{"compound": "half-Heusler SnNiTi", "space_group": "F-43m, cubic", "method": "DFT (PBE)", "atomic volume [A^3/atom]": 17.5, "observed": "volume = 17.47 Å³/atom (diffraction)"}
{"compound": "MoNb2B6", "space_group": "R-3m, rhombohedral", "method": "DFT (PBEsol)", "atomic volume [A^3/atom]": 8.9}
{"compound": "hexagonal ZnTe", "space_group": "P63mc, hexagonal", "method": "PET-OMat-S (machine-learned potential)", "atomic volume [A^3/atom]": 29.6, "observed": "volume = 27.59 Å³/atom (diffraction)"}
{"compound": "L12 Al3Sc", "method": "DFT (PBE)", "atomic volume [A^3/atom]": 17.3}
{"compound": "MoW2Ta", "space_group": "F-43m, cubic", "method": "r2SCAN meta-GGA", "atomic volume [A^3/atom]": 16.2}
{"compound": "BaSrTe2", "space_group": "P4/mmm", "method": "PET-OMAD-S (machine-learned potential)", "atomic volume [A^3/atom]": 39.2}
{"compound": "SrGaSiH", "space_group": "P3m1", "method": "LAK", "atomic volume [A^3/atom]": 19.3, "observed": "volume = 19.00 Å³/atom (diffraction)"}
{"compound": "LiBa", "space_group": "Pm-3m, cubic", "method": "DFT (PBEsol)", "atomic volume [A^3/atom]": 40.9}
{"compound": "Nb2Si", "space_group": "P-3m1", "method": "DFT (PBE)", "atomic volume [A^3/atom]": 17.9}
{"compound": "Mg2ZnO3", "space_group": "I4/mmm", "system": "+2.25% biaxial strain in the (001) plane", "method": "PET-OMat-S (machine-learned potential)", "atomic volume [A^3/atom]": 10.1}
{"compound": "Al2GaP3", "space_group": "Imm2, orthorhombic", "method": "GFN1-xTB (tight binding)", "atomic volume [A^3/atom]": 21.7}
{"compound": "rock-salt SrO", "space_group": "Fm-3m", "system": "at 9 GPa", "method": "PET-OMAD-S (machine-learned potential)", "atomic volume [A^3/atom]": 15.5, "observed": "SrO (Fm-3m) at ambient pressure: volume = 17.01 Å³/atom (diffraction)"}
{"compound": "rock salt PbSe", "method": "DFT (PBEsol)", "atomic volume [A^3/atom]": 28.4, "observed": "volume = 28.45 Å³/atom (120 K, diffraction)"}
{"compound": "chalcopyrite InCuSe2", "space_group": "I-42d, tetragonal", "method": "AM05", "atomic volume [A^3/atom]": 25.0, "observed": "volume = 24.30 Å³/atom (293 K, diffraction)"}
{"compound": "NbNaS2", "space_group": "P63/mmc, hexagonal", "method": "DFT (PBEsol)", "atomic volume [A^3/atom]": 17.5, "observed": "volume = 17.81 Å³/atom (diffraction)"}
{"compound": "delafossite InCuO2", "space_group": "R-3m, rhombohedral", "method": "DFT (PBE)", "atomic volume [A^3/atom]": 14.2, "observed": "volume = 13.60 Å³/atom (diffraction)"}
{"compound": "2H-SnS2", "system": "(0001) in-plane biaxial strain of +0.5%", "method": "r2SCAN+D3(BJ)", "atomic volume [A^3/atom]": 23.0}
{"compound": "hexagonal LaCl3", "space_group": "P63/m, hexagonal", "method": "RPBE", "atomic volume [A^3/atom]": 28.8}
{"compound": "LaSF", "space_group": "P4/nmm", "system": "+3% biaxial strain in the (001) plane", "method": "DFT-LDA", "atomic volume [A^3/atom]": 18.6, "observed": "unstrained LaSF (P4/nmm): volume = 19.09 Å³/atom (diffraction)"}
{"compound": "ordered RuGe0.5Si0.5", "space_group": "Fm-3m, cubic", "method": "DFT (PBEsol)", "atomic volume [A^3/atom]": 12.9}
{"compound": "CaC2", "space_group": "I4/mmm", "method": "PBE+D3(BJ)", "atomic volume [A^3/atom]": 15.6, "observed": "CaC2 (P-1): volume = 16.32 Å³/atom (diffraction)"}
{"compound": "RhPtAl2", "space_group": "P4/mmm", "method": "DFT (PBEsol)", "atomic volume [A^3/atom]": 13.7}
{"compound": "rock salt SrTe", "method": "DFT (PBEsol)", "atomic volume [A^3/atom]": 36.2}
{"compound": "ordered Al0.5Ga0.5N", "space_group": "P-4m2, tetragonal", "method": "DFT (PBEsol)", "atomic volume [A^3/atom]": 10.9}
{"compound": "zinc blende ZnS", "system": "(001) in-plane biaxial strain of +2.4%", "method": "r2SCAN meta-GGA", "atomic volume [A^3/atom]": 19.9, "observed": "unstrained ZnS (F-43m): volume = 19.78 Å³/atom (diffraction)"}
{"compound": "zinc-blende HgSe", "space_group": "F-43m", "system": "at 4 GPa", "method": "r2SCAN meta-GGA", "atomic volume [A^3/atom]": 27.7, "observed": "HgSe (F-43m) at ambient pressure: volume = 27.98 Å³/atom (diffraction)"}
{"compound": "AlBP2", "space_group": "R3m, rhombohedral", "system": "+1.6% [0001] uniaxial strain", "method": "DFT (PBEsol)", "atomic volume [A^3/atom]": 16.0}
{"compound": "D022-Ga3Ti", "space_group": "I4/mmm, tetragonal", "method": "PET-OMAD-S (machine-learned potential)", "atomic volume [A^3/atom]": 15.2, "observed": "volume = 15.67 Å³/atom (diffraction)"}
{"compound": "ordered Hf0.75Ti0.25N", "space_group": "P4/mmm, tetragonal", "method": "DFT-LDA", "atomic volume [A^3/atom]": 10.7}
{"compound": "MgLi", "space_group": "P-6m2, hexagonal", "method": "DFT (PBE)", "atomic volume [A^3/atom]": 21.3}
{"compound": "hexagonal La2O2S", "system": "8 GPa", "method": "DFT (PBEsol)", "atomic volume [A^3/atom]": 18.0, "observed": "La2O2S (P-3m1) at ambient pressure: volume = 19.70 Å³/atom (diffraction)"}
{"compound": "NaCl-type CsF", "method": "DFT-LDA", "atomic volume [A^3/atom]": 24.4, "observed": "volume = 27.11 Å³/atom (diffraction)"}